Calculated properties

* WMg3O6 [P21/c]: r2SCAN+U, harmonic lowest q = 0 optical phonon wavenumber at the r2SCAN+U level (negative for an unstable mode) -66 cm^-1, highest zone-centre mode frequency from r²SCAN+U, neglecting LO–TO splitting 835 cm^-1, lowest phonon frequency at cell-doubling wave vectors (r2SCAN+U, negative if imaginary) 34 cm^-1, r2SCAN+U most negative phonon frequency (0 if no imaginary modes) -66 cm^-1, phonon ω_max (r2SCAN+U) 852 cm^-1
* Cr3O5 [C2/c]: r2SCAN+U, harmonic lowest q = 0 optical phonon wavenumber at the r2SCAN+U level (negative for an unstable mode) 183 cm^-1, highest zone-centre mode frequency from r²SCAN+U, neglecting LO–TO splitting 633 cm^-1, lowest phonon frequency at cell-doubling wave vectors (r2SCAN+U, negative if imaginary) 99 cm^-1, r2SCAN+U most negative phonon frequency (0 if no imaginary modes) 0 cm^-1, phonon ω_max (r2SCAN+U) 648 cm^-1, r²SCAN+U mean phonon frequency ⟨ω⟩ 419 cm^-1
* HfNiO3 [R3c]: harmonic phonons (r2SCAN+U, with PBEsol+U's Born charges) lowest q = 0 optical phonon wavenumber at the r2SCAN+U level (negative for an unstable mode) 144 cm^-1, highest zone-centre mode frequency from r²SCAN+U, neglecting LO–TO splitting 751 cm^-1, lowest phonon frequency at cell-doubling wave vectors (r2SCAN+U, negative if imaginary) 83 cm^-1, r2SCAN+U most negative phonon frequency (0 if no imaginary modes) 0 cm^-1, phonon ω_max (r2SCAN+U) 751 cm^-1, r²SCAN+U mean phonon frequency ⟨ω⟩ 344 cm^-1
* Mo3V2O14 [Pmn21]: r2SCAN+U, harmonic lowest q = 0 optical phonon wavenumber at the r2SCAN+U level (negative for an unstable mode) 34 cm^-1, highest zone-centre mode frequency from r²SCAN+U, neglecting LO–TO splitting 1016 cm^-1, lowest phonon frequency at cell-doubling wave vectors (r2SCAN+U, negative if imaginary) -64 cm^-1, r2SCAN+U most negative phonon frequency (0 if no imaginary modes) -64 cm^-1, phonon ω_max (r2SCAN+U) 1091 cm^-1
* Fe2O3 [I41/amd], element: Fe: harmonic phonons (r2SCAN+U, with PBEsol+U's Born charges) lowest q = 0 optical phonon wavenumber at the r2SCAN+U level (negative for an unstable mode) 86 cm^-1, highest zone-centre mode frequency from r²SCAN+U, neglecting LO–TO splitting 729 cm^-1, lowest phonon frequency at cell-doubling wave vectors (r2SCAN+U, negative if imaginary) 46 cm^-1, r2SCAN+U most negative phonon frequency (0 if no imaginary modes) 0 cm^-1, phonon ω_max (r2SCAN+U) 731 cm^-1, r²SCAN+U mean phonon frequency ⟨ω⟩ 366 cm^-1 [experiment: Fe2O3 (corundum-type alpha, R-3c): highest zone-centre phonon = 614 cm⁻¹ (powder, Raman)]
* MgMo2O5 [Cmcm]: harmonic phonons (r2SCAN+U, with PBEsol+U's Born charges) lowest q = 0 optical phonon wavenumber at the r2SCAN+U level (negative for an unstable mode) 83 cm^-1, r²SCAN+U mean phonon frequency ⟨ω⟩ 374 cm^-1, E_ZPE (r²SCAN+U) 69.6 meV/atom, phonon ω_max (r2SCAN+U) 829 cm^-1, volumetric specific heat at 298 K from r2SCAN+U harmonic phonons 2.48 MJ/(m³·K)
* MnCd3O4 [I4/mmm], element: O: r2SCAN+U, harmonic lowest q = 0 optical phonon wavenumber at the r2SCAN+U level (negative for an unstable mode) 104 cm^-1, highest zone-centre mode frequency from r²SCAN+U, neglecting LO–TO splitting 413 cm^-1, lowest phonon frequency at cell-doubling wave vectors (r2SCAN+U, negative if imaginary) 76 cm^-1, r2SCAN+U most negative phonon frequency (0 if no imaginary modes) 0 cm^-1, phonon ω_max (r2SCAN+U) 488 cm^-1, r²SCAN+U mean phonon frequency ⟨ω⟩ 232 cm^-1
* Ta4Cu2O11 [C2/c]: r2SCAN+U, harmonic lowest q = 0 optical phonon wavenumber at the r2SCAN+U level (negative for an unstable mode) 36 cm^-1, highest zone-centre mode frequency from r²SCAN+U, neglecting LO–TO splitting 906 cm^-1, lowest phonon frequency at cell-doubling wave vectors (r2SCAN+U, negative if imaginary) 14 cm^-1, r2SCAN+U most negative phonon frequency (0 if no imaginary modes) -10 cm^-1, phonon ω_max (r2SCAN+U) 906 cm^-1
* Th2S3-type Ti2O3: harmonic phonons (r2SCAN+U, with PBEsol+U's Born charges) lowest q = 0 optical phonon wavenumber at the r2SCAN+U level (negative for an unstable mode) 169 cm^-1, highest zone-centre mode frequency from r²SCAN+U, neglecting LO–TO splitting 687 cm^-1, lowest phonon frequency at cell-doubling wave vectors (r2SCAN+U, negative if imaginary) 100 cm^-1, r2SCAN+U most negative phonon frequency (0 if no imaginary modes) 0 cm^-1, phonon ω_max (r2SCAN+U) 694 cm^-1, r²SCAN+U mean phonon frequency ⟨ω⟩ 396 cm^-1 [experiment: Ti2O3 (R-3c): highest zone-centre phonon = 567 cm⁻¹ (298 K, Eg mode, Raman)]
* ULi3F6 [C2/m]: harmonic phonons (r2SCAN+U, with PBEsol+U's Born charges) lowest q = 0 optical phonon wavenumber at the r2SCAN+U level (negative for an unstable mode) 53 cm^-1, r²SCAN+U mean phonon frequency ⟨ω⟩ 293 cm^-1, E_ZPE (r²SCAN+U) 54.5 meV/atom, phonon ω_max (r2SCAN+U) 643 cm^-1
* MgMn2O4 [Pbcm]: harmonic phonons (r2SCAN+U, with PBEsol+U's Born charges) lowest q = 0 optical phonon wavenumber at the r2SCAN+U level (negative for an unstable mode) 47 cm^-1, highest zone-centre mode frequency from r²SCAN+U, neglecting LO–TO splitting 694 cm^-1, lowest phonon frequency at cell-doubling wave vectors (r2SCAN+U, negative if imaginary) 35 cm^-1, r2SCAN+U most negative phonon frequency (0 if no imaginary modes) 0 cm^-1, phonon ω_max (r2SCAN+U) 717 cm^-1, r²SCAN+U mean phonon frequency ⟨ω⟩ 364 cm^-1
* Rb2NpO4 [I4/mmm]: harmonic phonons (r2SCAN+U, with PBEsol+U's Born charges) lowest q = 0 optical phonon wavenumber at the r2SCAN+U level (negative for an unstable mode) 81 cm^-1, highest zone-centre mode frequency from r²SCAN+U, neglecting LO–TO splitting 670 cm^-1, lowest phonon frequency at cell-doubling wave vectors (r2SCAN+U, negative if imaginary) 22 cm^-1, r2SCAN+U most negative phonon frequency (0 if no imaginary modes) 0 cm^-1, phonon ω_max (r2SCAN+U) 764 cm^-1, r²SCAN+U mean phonon frequency ⟨ω⟩ 247 cm^-1
* double perovskite Ti2FeCaO6, element: Fe: harmonic phonons (r2SCAN+U, with PBEsol+U's Born charges) lowest q = 0 optical phonon wavenumber at the r2SCAN+U level (negative for an unstable mode) -54 cm^-1, highest zone-centre mode frequency from r²SCAN+U, neglecting LO–TO splitting 777 cm^-1, lowest phonon frequency at cell-doubling wave vectors (r2SCAN+U, negative if imaginary) -34 cm^-1, r2SCAN+U most negative phonon frequency (0 if no imaginary modes) -54 cm^-1, phonon ω_max (r2SCAN+U) 777 cm^-1
* Li2CrO3 [C2/c]: harmonic phonons (r2SCAN+U, with PBEsol+U's Born charges) lowest q = 0 optical phonon wavenumber at the r2SCAN+U level (negative for an unstable mode) 188 cm^-1, r²SCAN+U mean phonon frequency ⟨ω⟩ 417 cm^-1, E_ZPE (r²SCAN+U) 77.5 meV/atom, phonon ω_max (r2SCAN+U) 880 cm^-1
* Y3Cu8MgO16 [P1], element: Mg: harmonic phonons (r2SCAN+U, with PBEsol+U's Born charges) lowest q = 0 optical phonon wavenumber at the r2SCAN+U level (negative for an unstable mode) 101 cm^-1, highest zone-centre mode frequency from r²SCAN+U, neglecting LO–TO splitting 671 cm^-1, lowest phonon frequency at cell-doubling wave vectors (r2SCAN+U, negative if imaginary) 51 cm^-1, r2SCAN+U most negative phonon frequency (0 if no imaginary modes) 0 cm^-1, phonon ω_max (r2SCAN+U) 676 cm^-1, r²SCAN+U mean phonon frequency ⟨ω⟩ 358 cm^-1
* Mg4FeO5 [I4/m]: harmonic phonons (r2SCAN+U, with PBEsol+U's Born charges) lowest q = 0 optical phonon wavenumber at the r2SCAN+U level (negative for an unstable mode) 218 cm^-1, highest zone-centre mode frequency from r²SCAN+U, neglecting LO–TO splitting 539 cm^-1, lowest phonon frequency at cell-doubling wave vectors (r2SCAN+U, negative if imaginary) 158 cm^-1, r2SCAN+U most negative phonon frequency (0 if no imaginary modes) 0 cm^-1, phonon ω_max (r2SCAN+U) 676 cm^-1, r²SCAN+U mean phonon frequency ⟨ω⟩ 375 cm^-1
* Mn2CoKO6 [P-31m], element: K: harmonic phonons (r2SCAN+U, with PBEsol+U's Born charges) lowest q = 0 optical phonon wavenumber at the r2SCAN+U level (negative for an unstable mode) 73 cm^-1, highest zone-centre mode frequency from r²SCAN+U, neglecting LO–TO splitting 651 cm^-1, lowest phonon frequency at cell-doubling wave vectors (r2SCAN+U, negative if imaginary) 27 cm^-1, r2SCAN+U most negative phonon frequency (0 if no imaginary modes) 0 cm^-1, phonon ω_max (r2SCAN+U) 691 cm^-1, r²SCAN+U mean phonon frequency ⟨ω⟩ 417 cm^-1
* double perovskite TiCoPr2O6: harmonic phonons (r2SCAN+U, with PBEsol+U's Born charges) lowest q = 0 optical phonon wavenumber at the r2SCAN+U level (negative for an unstable mode) 88 cm^-1, r²SCAN+U mean phonon frequency ⟨ω⟩ 321 cm^-1, E_ZPE (r²SCAN+U) 59.7 meV/atom, maximum phonon frequency (r2SCAN+U) 697 cm^-1
* 2H-AlCuO2: r2SCAN+U, harmonic lowest q = 0 optical phonon wavenumber at the r2SCAN+U level (negative for an unstable mode) 71 cm^-1, highest zone-centre mode frequency from r²SCAN+U, neglecting LO–TO splitting 861 cm^-1, lowest phonon frequency at cell-doubling wave vectors (r2SCAN+U, negative if imaginary) 39 cm^-1, r2SCAN+U most negative phonon frequency (0 if no imaginary modes) 0 cm^-1, phonon ω_max (r2SCAN+U) 880 cm^-1, r²SCAN+U mean phonon frequency ⟨ω⟩ 418 cm^-1 [experiment: AlCuO2 (delafossite, R-3m): highest zone-centre phonon = 767 cm⁻¹ (powder, Raman spectroscopy)]
* Mo2Ni3O6 [C2/m]: harmonic phonons (r2SCAN+U, with PBEsol+U's Born charges) lowest q = 0 optical phonon wavenumber at the r2SCAN+U level (negative for an unstable mode) 160 cm^-1, highest zone-centre mode frequency from r²SCAN+U, neglecting LO–TO splitting 598 cm^-1, lowest phonon frequency at cell-doubling wave vectors (r2SCAN+U, negative if imaginary) 101 cm^-1, r2SCAN+U most negative phonon frequency (0 if no imaginary modes) 0 cm^-1, phonon ω_max (r2SCAN+U) 637 cm^-1, r²SCAN+U mean phonon frequency ⟨ω⟩ 337 cm^-1
* YVO4 [I41/amd], element: V: r2SCAN+U, harmonic lowest q = 0 optical phonon wavenumber at the r2SCAN+U level (negative for an unstable mode) 92 cm^-1, highest zone-centre mode frequency from r²SCAN+U, neglecting LO–TO splitting 914 cm^-1, lowest phonon frequency at cell-doubling wave vectors (r2SCAN+U, negative if imaginary) 62 cm^-1, r2SCAN+U most negative phonon frequency (0 if no imaginary modes) 0 cm^-1, phonon ω_max (r2SCAN+U) 971 cm^-1, r²SCAN+U mean phonon frequency ⟨ω⟩ 390 cm^-1 [experiment: highest zone-centre phonon = 891 cm⁻¹ (powder, FT-Raman)]
* NiBr2O6 [P21]: harmonic phonons (r2SCAN+U, with PBEsol+U's Born charges) lowest q = 0 optical phonon wavenumber at the r2SCAN+U level (negative for an unstable mode) 47 cm^-1, highest zone-centre mode frequency from r²SCAN+U, neglecting LO–TO splitting 844 cm^-1, lowest phonon frequency at cell-doubling wave vectors (r2SCAN+U, negative if imaginary) 36 cm^-1, r2SCAN+U most negative phonon frequency (0 if no imaginary modes) 0 cm^-1, phonon ω_max (r2SCAN+U) 855 cm^-1, r²SCAN+U mean phonon frequency ⟨ω⟩ 356 cm^-1
* TlCuO [C2/c]: r2SCAN+U, harmonic lowest q = 0 optical phonon wavenumber at the r2SCAN+U level (negative for an unstable mode) 20 cm^-1, highest zone-centre mode frequency from r²SCAN+U, neglecting LO–TO splitting 608 cm^-1, lowest phonon frequency at cell-doubling wave vectors (r2SCAN+U, negative if imaginary) 10 cm^-1, r2SCAN+U most negative phonon frequency (0 if no imaginary modes) 0 cm^-1, phonon ω_max (r2SCAN+U) 614 cm^-1, r²SCAN+U mean phonon frequency ⟨ω⟩ 198 cm^-1
* Mg3CuO4 [I4/mmm]: harmonic phonons (r2SCAN+U+rVV10, with PBEsol+U's Born charges) lowest q = 0 optical phonon wavenumber at the r2SCAN+U level (negative for an unstable mode) 193 cm^-1, highest zone-centre mode frequency from r²SCAN+U, neglecting LO–TO splitting 546 cm^-1, lowest phonon frequency at cell-doubling wave vectors (r2SCAN+U, negative if imaginary) -505 cm^-1, r2SCAN+U most negative phonon frequency (0 if no imaginary modes) -505 cm^-1, phonon ω_max (r2SCAN+U) 637 cm^-1
* Ti2WO6 [P-31m]: harmonic phonons (r2SCAN+U, with PBEsol+U's Born charges) lowest q = 0 optical phonon wavenumber at the r2SCAN+U level (negative for an unstable mode) 58 cm^-1, r²SCAN+U mean phonon frequency ⟨ω⟩ 377 cm^-1, E_ZPE (r²SCAN+U) 70.2 meV/atom, phonon ω_max (r2SCAN+U) 735 cm^-1, volumetric specific heat at 298 K from r2SCAN+U harmonic phonons 2.91 MJ/(m³·K)
* NiZnCu2O4 [P4122]: harmonic phonons (r2SCAN+U, with PBEsol+U's Born charges) lowest q = 0 optical phonon wavenumber at the r2SCAN+U level (negative for an unstable mode) 82 cm^-1, highest zone-centre mode frequency from r²SCAN+U, neglecting LO–TO splitting 578 cm^-1, lowest phonon frequency at cell-doubling wave vectors (r2SCAN+U, negative if imaginary) 48 cm^-1, r2SCAN+U most negative phonon frequency (0 if no imaginary modes) 0 cm^-1, phonon ω_max (r2SCAN+U) 584 cm^-1, r²SCAN+U mean phonon frequency ⟨ω⟩ 305 cm^-1